Compound & Symmetry & System & experiment & Functional & Calculated band gap [eV] \\
\hline
Ge₅SSeTe₃ & I4mm & - & - & HSE & 0.6 \\
Sr2TiZrO6 & P4/mmm & - & - & SCAN & 2.8 \\
GaBNP & Pm & - & - & GGA-PBE & 0.0 \\
WNb₂TaO₈ & Cmm2 & - & - & MS2 & 0.0 \\
Ti4CN3 & R-3m & -0.75% biaxial strain in the (0001) plane & - & LDA & 0.0 \\
LaRbSi₄ & Pmmm & - & - & GGA-PBE & 0.0 \\
K₂PdCl₄ (potassium chloropalladite) & P4/mmm & (001) in-plane biaxial strain of -0.75% & unstrained K2PdCl4 (P4/mmm): optical gap 1.83 eV (single crystal, 8 K, optical absorption) & HSE06@PBE & 3.0 \\
LiNaSiH₆ & F-43m & +0.5% axial strain in the [111] direction & - & HSE06@PBE & 2.5 \\
Al₆CuPt₂Ti₃ & Imm2 & - & - & GGA-PBE & 0.0 \\
ordered In₀.₅Ga₁.₅O₃ & R3 & - & In0.5Ga1.5O3 (alloy): band gap 4.55 eV (film) & HSE06@PBE & 3.8 \\
InB2N3 & P3m1 & - & - & HSEsol & 0.6 \\
MnPO₄ (manganese(III) orthophosphate) & Cmcm & (001) in-plane biaxial strain of +2% & - & r²SCAN & 0.0 \\
alpha-caesium lead triiodide & Pm-3m & pressure: 4 GPa & - & B3LYP & 1.8 \\
BeLiSb & P6₃/mmc & - & - & GW (G0W0 from PBE) & 1.5 \\
Ga₂InP₃ & Imm2 & - & - & LDA & 1.2 \\
HfHg2 & Fd-3m & - & - & AM05 & 0.0 \\
c-zirconium(IV) oxide & - & - & band gap 5.8 eV (cubic fluorite, indirect) & RPBE & 3.4 \\
Al₂Se₃ (dialuminum triselenide) & R3 & +2.25% biaxial strain in (0001), no Poisson relaxation & unstrained Al2Se3 (defect wurtzite, P63mc): band gap 3.1 eV (300 K) & WC & 0.7 \\
GeSi₂N₄ & Pm & (100) in-plane biaxial strain of +1% & - & vdW-DF2 & 3.6 \\
PbK₄P₂ & R-3m & - & - & GGA-PBE & 0.0 \\
BiScO₃ & Cc & - & - & GGA-PBEsol & 2.6 \\
Mg3Zn2CdO6 & Pm & -2.4% uniaxial strain along [010] & - & rSCAN & 1.6 \\
GaAl2N3 & P3m1 & - & GaAl2N3 (alloy, P63mc): band gap 4.87 eV (film, optical transmittance and reflectance) & GGA-PBEsol & 3.0 \\
tetragonal strontium acetylide & - & -3% axial strain in the [110] direction & - & HSE06@PBE & 2.8 \\